First-principles data

TiAl2O5 (P-1, triclinic) | r2SCAN+rVV10 | mass density: 4.07 g cm⁻³ | E_coh: 6.69 eV per atom; vs experiment: TiAl2O5 (Cmcm): density 3.7 g/cm³
LiIO3 (P6_3, hexagonal) | evGW0 | calculated energy gap: 6.56 eV; vs experiment: band gap 4.0 eV (room-temperature experimental gap)
AgSbP2Se6 (P-31c) | r2SCAN+rVV10 | cell volume per atom: 25.4 Å³/atom
Mn2CdCl6 (P-31m, trigonal) | r2SCAN+rVV10 | total magnetic moment per atom: 0.00 μB/atom